Crystal & Space group & Case & Method & Result & experimental value \\
\hline
BiSbS2I2 & Pmn21 & +0.5% uniaxial strain along [100] & LDA & strain-induced change in total energy 0.100 meV per atom; uniaxial stress (+ tensile, − compressive) 0.226 GPa & - \\
Mn3Sn & P63/mmc & no spin & GGA-PBE & average volume per atom 13.4 Å³/atom & Mn3Sn (P63/mmc): volume = 15.77 Å³/atom (diffraction) \\
CeNO4 & I41/amd & - & SevenNet-l3i5 (machine-learned potential) & B_0 102 GPa & - \\
Ge2BiSb3Te8 & R3m & -0.5% biaxial strain in the (0001) plane & LDA & electronic density of states near the Fermi level (within about 0.4 eV) 0.401 states/eV per atom & - \\